compound & symmetry & case & method & remark & result & measured \\
\hline
layered LCO & - & - & rev-vdW-DF2 & - & second-order elastic constant C$_{33}$ 224 GPa; second-order elastic constant C$_{44}$ 61.4 GPa; second-order elastic constant C$_{66}$ 127 GPa & - \\
orthorhombic Tl$_{3}$AsS$_{4}$ & Pnma, #62 & - & B3LYP & it relaxed far from the starting structure & atomic volume 33.9 Å^3/atom & volume 27.39 Å³/atom (diffraction) \\
rutile-type chromium dioxide & - & - & r2SCAN+U & - & computed E$_{g}$ 0.00 eV & - \\
C15 V$_{2}$Ta & Fd-3m, #227 & - & r2SCANh & - & cell length a 7.085 Å & a = 7.16 Å (diffraction) \\
rhombohedral boron carbide & R-3m, #166 & - & revPBE & - & computed E$_{g}$ 1.53 eV & band gap 2.1 eV (rhombohedral, 298 K, listed as direct) \\
cubic InLi & Fd-3m, #227 & - & r2SCANh & - & formation energy from the elements -0.38 eV/atom & - \\
α-Mg3Bi2 & P-3m1 & - & HSEsol & - & shear modulus of a randomly oriented polycrystal 16.8 GPa; Young's modulus (isotropic average) 44.5 GPa; isotropic Poisson ratio ν 0.327; second-order elastic constant C$_{11}$ 71.2 GPa; second-order elastic constant C$_{12}$ 37.1 GPa; second-order elastic constant C$_{13}$ 22.8 GPa & shear modulus 13.4 GPa (resonant ultrasound spectroscopy), Young's modulus 36 GPa (by resonant ultrasound spectroscopy) \\
orthorhombic Sn$_{3}$CdCs$_{2}$Se$_{8}$ & P2$_{1}$2$_{1}$2$_{1}$, #19 & on the r2SCAN+rVV10 structure & G0W0@HSE06 & - & computed lowest direct bandgap 2.64 eV & band gap 2.16 eV (orthorhombic) \\
cubic In$_{3}$Ce & Pm-3m, #221 & - & revPBE & - & cell length a 4.759 Å & a = 4.691 Å (diffraction) \\
fcc Ca & Fm-3m & - & rVV10 & - & bulk elastic modulus 18 GPa & bulk modulus 18.4 GPa (quoted experiment) \\
TlInP2Se6 & P-1 & - & revPBE+D3 & D3 may have made this false & formation energy from the elements -0.28 eV/atom & - \\
spinel ZnGa2O4 & Fd-3m & - & PBEsol & of the electrons alone, at long wavelengths & refr. index 2.06; refractive index anisotropy (Δn) 0.000 & refractive index 1.91 (spectroscopic ellipsometry) \\